Simulation summary

- MnBaF4 (#36): optB86b-vdW enthalpy of formation -3.3 eV/atom
- MnPSe3 (R-3): DFT (PBEsol) enthalpy of formation -0.2 eV/atom
- HfPbO3 (#55): vdW-DF2 enthalpy of formation -2.8 eV/atom
- RbClO3 (#160): DFT (PBE) (remark: the highest polar mode's) frequency of the q = 0 transverse optical mode 905 cm⁻¹
- chalcopyrite AlAgTe2: PBE0 mean atomic volume 31 Å3/atom; vs experiment: volume 29.31 Å³/atom (diffraction)
- Li2SO4·H2O (P21), on the r2SCAN structure: r²SCAN with independent particles and HSE06's gap, at long wavelengths refractive index n 1.50, Δn 0.0185; vs experiment: refractive index 1.46 (powder, at 589 nm, least principal value, grain immersion in white light), size of the birefringence 0.024 (single crystal, at 1064 nm)
- CoLuC2 (#38): revPBE site-resolved spin magnetic moment of Co 0.00 μ_B
- zinc-blende BeSe (F-43m): B3LYP computed VBM–CBM gap 4.2 eV; vs experiment: band gap 4.2 eV
- corundum-type Ti2O3 (#167): HSEsol enthalpy of formation -3.1 eV/atom; vs experiment: formation enthalpy -1520.9 kJ/mol, or -3.1526 eV/atom (β, 298 K)
- C14 Mn2Sc (#194): BEEF-vdW magnetization M 0.1 μ_B/atom
- zinc blende GaP: PBE0 computed VBM–CBM gap 2.9 eV; vs experiment: band gap 2.26 eV (approximate)
- Li2EuGeS4 (I-42m): vdW-DF3-opt2 enthalpy of formation -1.3 eV/atom
- Lu2O3 (#206): RPBE K_0 137 GPa; vs experiment: bulk modulus 139 GPa (293 K)
- cristobalite-like BPO4: MS2 enthalpy of formation -2.4 eV/atom
- D022 Al3Ti: MS2 enthalpy of formation -0.4 eV/atom; vs experiment: formation enthalpy -146.4 kJ/mol (DO22, 298 K)
- NbF5 (#12): OFR2 mean atomic volume 14 Å3/atom; vs experiment: volume 14.72 Å³/atom (diffraction)